With PET-OMAD-S (machine-learned potential), we obtain for orthorhombic Sn2Si2CGe3 (Cmm2) an atomic volume of 21 A^3/atom.
Calculations on trigonal AlIn2As2Sb (P-3m1) (biaxial ε∥ = -1.5%, (0001) plane) with r2SCAN yield an atomic volume of 23 A^3/atom.
Calculations on R-phase TiNi (P-3) (under uniaxial strain of +0.5% in the [0001] direction) with r2SCAN yield an atomic volume of 13 A^3/atom. In experiments on unstrained TiNi (P-3), the volume is 13.66 Å³/atom (diffraction).
With SevenNet-l3i5 (machine-learned potential), we obtain for tetragonal PdCo2CrN (P4/mmm) an atomic volume of 11 A^3/atom.
Calculations on BaSn3O4 (P-62c) with PBEsol yield an atomic volume of 19 A^3/atom.
Calculations on trigonal ZnLiNaO2 (P3m1) (under uniaxial strain of -1.2% in the [0001] direction) with r2SCAN yield an atomic volume of 11 A^3/atom.
Calculations on trigonal ZnBaO2 (P3121) with rigid-ion Morse (force field) yield an atomic volume of 17 A^3/atom. Experiment gives it a volume of 17.00 Å³/atom (diffraction).
Calculations on cubic Ir2Bi2O7 (Fd-3m) (biaxial ε∥ = -1.5%, (111) plane) with PBEsol yield an atomic volume of 12 A^3/atom.
Calculations on tetragonal Cu4Y2As5 (I4/mmm) with PET-OMAD-S (machine-learned potential) yield an atomic volume of 17 A^3/atom.
Calculations on hcp Fe (P63/mmc) with LDA yield an atomic volume of 10 A^3/atom. When Fe (Im-3m) is measured, the volume is 11.64 Å³/atom (10 K, diffraction).
Calculations on monoclinic RhSr3C3P2N (Pm) with r2SCAN yield an atomic volume of 22 A^3/atom.
Calculations on tetragonal Ir4Fe3Si (I4/mmm) with PET-OMat-S (machine-learned potential) yield an atomic volume of 13 A^3/atom.
Calculations on palmierite-type Ba3Nb2O8 (R-3m) with SevenNet-l3i5 (machine-learned potential) yield an atomic volume of 18 A^3/atom. Experimentally, Ba3Nb2O8 (R-3m) has a volume of 17.29 Å³/atom (diffraction).
Calculations on tetragonal AgNiPt4 (P4/mmm) (opposite spins on successive (110) layers) with PBEsol yield an atomic volume of 14 A^3/atom.
With HSE06, we obtain for orthorhombic Pd3SrGe (Imma) an atomic volume of 21 A^3/atom.
With r2SCAN, we obtain for orthorhombic ordered Zr0.5Ti0.5NiGe (Pmn21) an atomic volume of 15 A^3/atom.